With hybrid DFT (HSE06), we obtain for Ga3Al2N2As3 (R3m) a calculated energy gap of 0.00 eV.

Calculations on RuVO4 (Cmmm) (biaxially strained by -0.5% in the (001) plane) with DFT (PBEsol) yield a calculated energy gap of 0.00 eV.

Experimentally, Pb0.5Sr0.5TiO3 (alloy) has an optical gap of 3.55 eV (film). Calculations on SrPbTi2O6 (P4/mmm) (+1% (001) biaxial strain, out-of-plane dimension fixed) with vdW-DF yield a calculated energy gap of 1.89 eV.

Calculations on Pb2ZrTiO6 (lead zirconate titanate 50/50) (P4mm) with PW91 yield a calculated energy gap of 2.41 eV.

With DFT (LDA), we obtain for Sc2GeSiO7 (Cm) a calculated energy gap of 4.39 eV.

Measurements on WTe2 (1T' monolayer, Pmn21) find a band gap of 0.06 eV (monolayer, film, ARPES). Calculations on 2H-tungsten(IV) telluride with rev-vdW-DF2 yield a calculated energy gap of 0.75 eV.

With PBE+D3(BJ), we obtain for K2AgLuCl6 (Fm-3m) (at 4 GPa) a calculated energy gap of 3.60 eV.

With DFT (r2SCAN), we obtain for MoSTe (R3m) a calculated energy gap of 0.45 eV.